Calculated properties

BaCd2P2 in P-3m1, biaxial ε_∥ = -1.6%, (0001) plane
functional: DFT-PBE
remark: without LO-TO splitting
highest Γ-point phonon frequency: 248 1/cm
observed: unstrained BaCd2P2 (P-3m1): highest zone-centre phonon = 262 cm⁻¹ (powder, Raman)

ordered Cd0.75Mg0.25S0.375Se0.625 in R3m
functional: PET-OMAD-S (machine-learned potential)
B_0: 71 GPa

Li3CaMnAs3 in R-3
functional: DFT-PBEsol
net magnetic moment μ: 0.00 μB/atom

MgPb3Cd2O6 in P4mm, at 3 GPa
functional: rev-vdW-DF2
remark: doubtful
average electron effective mass: 2.57 m0

rock-salt GeSe in Fm-3m, +3% biaxial strain in the (001) plane
functional: MS2
E_strained − E_unstrained: 19.61 meV/atom
average in-plane normal stress (+ tensile, − compressive): 4.706 GPa

Ru in Fm-3m
functional: DFT-PBE
stiffness matrix element C44: 247.7 GPa
ν (Hill average): 0.243
longitudinal sound velocity v_l (polycrystalline): 6.764 km s⁻¹
polycrystalline shear wave velocity: 3.943 km s⁻¹
Debye temperature from elastic constants: 542.8 K
observed: Ru (P63/mmc): longitudinal speed of sound = 6530 m/s; Ru (hcp, P63/mmc): Poisson's ratio = 0.25 (298 K, annealed), transverse speed of sound = 3740 m/s; Ru (hexagonal, P63/mmc): Debye temperature = 600 K (approximate)

ordered Ge0.5Si2.5N4 in Pm, biaxial ε_∥ = -0.75%, (001) plane
functional: GFN1-xTB (tight binding)
computed minimum direct band gap: 4.162 eV

SnWO5 in Pm, ε_biax = +1.5% in the (001) plane, all other strains zero
functional: DFT-PBEsol
computed minimum direct band gap: 0.913 eV